DFT results

compound; space group; system; functional; remark; result; experiment
In4SnO8; No. 12; -; r2SCAN meta-GGA; -; calculated smallest direct gap 1.747 eV; -
copper(III) fluoride; No. 12; -; HSE06+D3(BJ); -; lowest optical phonon at the zone centre (negative if imaginary) 168.4 cm⁻¹; -
CsTlPb2Cl6; No. 146; -; PET-MAD-S 1.6 (machine-learned potential); -; lowest optical phonon at the zone centre (negative if imaginary) 30.28 cm⁻¹; -
ordered AlP0.125As0.375Sb0.5; No. 160; -; r2SCAN meta-GGA; -; "lattice constant a 4.173 Å; lattice constant c 81.98 Å; density 3.863 g/cm³; mean distance to the nearest neighbour 2.519 Å"; -
Rb4AuCl3; No. 221; -; AM05; -; formation energy -1.5 eV/atom; -
Sn2STe; Pmn21; -; HSE06 hybrid DFT; -; calculated smallest direct gap 1.234 eV; -
MgAg2SnTe4; No. 121; -; HSE06 hybrid DFT; -; calculated band gap 0.8 eV; -
Ge2BiGaSe5; No. 8; -; DFT (PBEsol); -; calculated band gap 0.5 eV; -
RbVOBrCl3; P1; -; r2SCAN meta-GGA; -; formation energy -1.8 eV/atom; -
MoRu3; No. 59; -; DFT (PBEsol); -; "density of states within about 0.2 eV of the Fermi level 0.962 states/eV per atom; energy relative to the P63/mmc structure 18.12 meV/atom"; -
ordered Cs1.5Rb0.5Se; No. 115; cell parameters taken from Cs3RbTe2; optPBE-vdW; -; calculated band gap 1.3 eV; -
ordered BaSe0.25Te0.75; No. 47; -; DFT-LDA; -; lowest optical phonon at the zone centre (negative if imaginary) 42.59 cm⁻¹; -
Y6Zn3AlGa2; No. 71; -; r2SCAN meta-GGA; -; "density 5.442 g/cm³; mean distance to the nearest neighbour 3.072 Å; lattice constant a 5.041 Å; lattice constant b 7.157 Å; lattice constant c 15.15 Å; mean distance from Al to its 8 nearest neighbours 3.112 Å"; -
HgBeZn2S2Se2; No. 3; sheared by +4.5% between the [001] and [010] axes; DFT (PBEsol); -; "energy relative to the unstrained cell 5.130 meV/atom; shear stress 1.768 GPa"; -
ordered W0.25Mo0.75Se2; No. 187; -; HSE06+D3(BJ); -; calculated smallest direct gap 1.907 eV; -
Ba5Bi2OS; No. 123; -; HSE06 hybrid DFT; -; calculated band gap 1.0 eV; -
W2Co3Al; No. 65; (001) biaxial strain, ε_∥ = -3.6%, ε_⊥ = 0; r2SCAN meta-GGA; without LO-TO splitting; highest zone-center phonon 499 cm-1; -
ordered Hg0.75Zn0.25S0.25Te0.75; No. 160; -; DFT (PBEsol); -; "shear modulus (Hill average) 14.52 GPa; Young's modulus (Hill average) 39.37 GPa; elastic constant C11 70.11 GPa; elastic constant C12 37.24 GPa; elastic constant C13 29.28 GPa; elastic constant C33 76.81 GPa"; -
ordered Rb0.8K0.2H; No. 166; biaxial ε_∥ = -1%, (0001) plane; HSE06 hybrid DFT; -; calculated band gap 3.9 eV; -
lutetium nickel borocarbide; No. 139; +1% uniaxial deformation along [001]; PET-MAD-S 1.6 (machine-learned potential); -; volume 10 Å³/atom; -
CsRb2AgF4; No. 44; -; vdW-DF3-opt2; -; volume 22 Å³/atom; -
B3 aluminum antimonide; -; biaxial ε_∥ = +2%, (111) plane; r2SCAN meta-GGA; -; volume 30 Å³/atom; unstrained AlSb (F-43m): volume = 28.86 Å³/atom (diffraction)
Ti3Mg5; No. 47; -; LDA+SOC; -; "density of states within about 0.2 eV of the Fermi level 1.171 states/eV per atom; largest spin moment on one atom 0.231 μB; largest orbital moment on one atom, in size 0.003 μB"; -
FrNiH; No. 63; cell parameters taken from FrPdH; DFT (PBEsol); -; lowest optical phonon at the zone centre (negative if imaginary) 18.41 cm⁻¹; -
magnesium boron nitride; No. 123; -; PET-MAD-S 1.6 (machine-learned potential); without LO-TO splitting; highest zone-center phonon 1748 cm-1; -
Ge6S3Se2Te; C2/m; -; PET-MAD-S 1.6 (machine-learned potential); -; bulk modulus 37 GPa; -
Fe7Al2; No. 164; biaxial ε_∥ = +1.2%, (0001) plane; PBEsol+DMFT; -; "largest lasting moment of a d shell in the paramagnet 2.330 μB; largest instantaneous moment of a d shell 2.620 μB"; -
Hg3SSe2; No. 36; -; DFT (PBEsol); -; "shear modulus (Hill average) 14.35 GPa; Young's modulus (Hill average) 39.54 GPa; Poisson's ratio (Hill average) 0.378; longitudinal speed of sound in a polycrystal 3.033 km/s; transverse speed of sound in a polycrystal 1.345 km/s; elastic Debye temperature 149.5 K"; -
ScLaPt2Al2; P-3m1; -; rev-vdW-DF2; -; volume 20 Å³/atom; -
Ta2VGe6; No. 21; -; PBEsol+DMFT; -; calculated band gap 0.0 eV; -
CdHfN2; No. 166; -; DFT-LDA; -; volume 12 Å³/atom; -
LuTlSSe; No. 187; -; r2SCAN+rVV10; -; calculated smallest direct gap 2.607 eV; -